Calculated properties

monoclinic WMo2VTe8 (space group Pm, No. 6) by PBE+D3(BJ) -> volume 23.9 Å³ per atom
WSSe (space group P-3m1), -2% biaxial strain in the (0001) plane by GGA-PBEsol -> theoretical band gap 0.21 eV; vs experiment: WSSe (P3m1): optical gap 1.9 eV (film, 1 layer, 0 K, photoluminescence)
fluorite CaF2 by HSE06@PBE -> theoretical band gap 9.79 eV; vs experiment: band gap 12.2 eV (fluorite, low temperature)
Nb2PtPdSi2 (space group Pmn21) by GGA-PBE -> density of states within about 0.4 eV of the Fermi level 0.571 states/eV per atom
hexagonal Ce2Ru3Pt3B4 (space group P6/mmm, No. 191), uniaxial strain ε = +1.5% along [0001] by GGA-PBEsol (remark: doubtful) -> density of states within about 0.4 eV of the Fermi level 1.024 states/eV per atom, spin polarisation near the Fermi level 12.06 %, largest spin moment on one atom 0.197 μB
trigonal InGaAlP3 (space group P3m1, No. 156) by GGA-PBE -> volume 23.0 Å³ per atom
tetragonal NbMoRu2 (space group P4/mmm, No. 123) by MS2 -> theoretical band gap 0.00 eV
4H-SiC, biaxially strained by +2% in the (11-20) plane, cell otherwise fixed by PBE0@PBE -> theoretical smallest direct gap 4.914 eV; vs experiment: unstrained SiC (cubic, F-43m): smallest direct gap 6.0 eV (300 K)